Computed values

Task: estimate the revPBE result for Sc4In2SbAs [P4/mmm].
Answer: atomic volume 23 Å³/atom

Q: What does GGA-PBEsol give for K1 S3 Se1 Te1 Y3 [P6̄]?
A: The atomic volume is 39 Å³/atom.

Task: estimate the SevenNet-l3i5+D3(BJ) (machine-learned potential) result for Bi1 Sb1 Se3 [R3m].
Answer: atomic volume 27 Å³/atom

Task: estimate the r²SCAN result for Al3 In1 N6 Sc2 [Cm] (-4.5% (001) biaxial strain).
Answer: atomic volume 10 Å³/atom

Q: What does PBE+D3(BJ) give for Hf1 S3 Se1 Sn1 [Cm]?
A: The atomic volume is 23 Å³/atom.

Task: estimate the PW91 result for Ba2 O6 Pb1 Zr1 [P4/mmm].
Answer: atomic volume 16 Å³/atom

Task: estimate the GGA-PBE result for rock-salt CsCl [Fm3̄m].
Answer: atomic volume 44 Å³/atom
Experiment gives CsCl (Fm-3m) a volume of 43.24 Å³/atom (diffraction).

Task: estimate the GGA-PBEsol result for Cd1 O8 W2 Zn1 [P2] (+3% (010) biaxial strain).
Answer: atomic volume 12 Å³/atom

Q: What does PET-OMAD-S (machine-learned potential) give for GeSb2Se4 [I-4m2] (at 8 GPa)?
A: The atomic volume is 23 Å³/atom.

Task: estimate the GGA-PBE result for Re [Fm3̄m].
Answer: atomic volume 15 Å³/atom
Experimentally, Re (P63/mmc) has a volume of 14.71 Å³/atom (diffraction).

Task: estimate the PET-OMat-S (machine-learned potential) result for ordered Cd₀.₄Mg₀.₆O [I4̄m2].
Answer: atomic volume 14 Å³/atom

Q: What does SevenNet-0+D3(BJ) (machine-learned potential) give for beta-Sb₂Te₃?
A: The atomic volume is 31 Å³/atom.
Measurements on Sb2Te3 (R-3m) find a volume of 31.97 Å³/atom (302 K, diffraction).

Task: estimate the PW91 result for B2 TiPd [Pm-3m].
Answer: atomic volume 16 Å³/atom
Measurements on TiPd (Pm-3m) find a volume of 16.08 Å³/atom (diffraction).

Q: What does DFT-LDA give for vacancy-ordered double perovskite Rb2ZrCl6 [Fm-3m]?
A: The atomic volume is 26 Å³/atom.
Measurements on Rb2ZrCl6 (Fm-3m) find a volume of 29.29 Å³/atom (diffraction).

Q: What does GGA-PBEsol give for In4GaSbAs4 [I-4m2]?
A: The atomic volume is 28 Å³/atom.

Task: estimate the GGA-PBEsol result for ordered InP₀.₃₇₅As₀.₆₂₅ [Pm] (ordered Pm structure with 33% unlike-atom pairs).
Answer: atomic volume 27 Å³/atom

Task: estimate the MACE-MPA-0 (machine-learned potential) result for Ag1 Au1 Ni4 Sn2 [P4/mmm] (-1.5% (001) biaxial strain).
Answer: atomic volume 15 Å³/atom

Task: estimate the GGA-PBEsol result for Ge3 Mo1 Si3 W2 [Cm] (+1.5% strain applied along the [001] axis).
Answer: atomic volume 14 Å³/atom

Task: estimate the r2SCAN+rVV10 result for CuAu-ordered GaP₀.₅As₀.₅ (-0.5% (001) biaxial strain).
Answer: atomic volume 21 Å³/atom

Task: estimate the GGA-PBEsol result for orthorhombic perovskite SrZrO₃ [Pnma] (+0.75% (001) biaxial strain).
Answer: atomic volume 14 Å³/atom
Experiment gives unstrained SrZrO3 (Pnma) a volume of 13.79 Å³/atom (diffraction).

Task: estimate the GGA-PBE result for Cd2 Te3 Zn1 [I4̄m2] (-1% (001) biaxial strain).
Answer: atomic volume 33 Å³/atom

Q: What does MACE-MPA-0+D3(BJ) (machine-learned potential) give for R-Nb₂O₅?
A: The atomic volume is 14 Å³/atom.
In experiments on Nb2O5 (C2/m), the volume is 14.64 Å³/atom (diffraction).

Task: estimate the MACE-MPA-0 (machine-learned potential) result for YScGaN3 [I4mm].
Answer: atomic volume 13 Å³/atom

Q: What does PET-OMAD-S (machine-learned potential) give for C1 Hf4 N2 [Cmme] (P = 10 GPa)?
A: The atomic volume is 13 Å³/atom.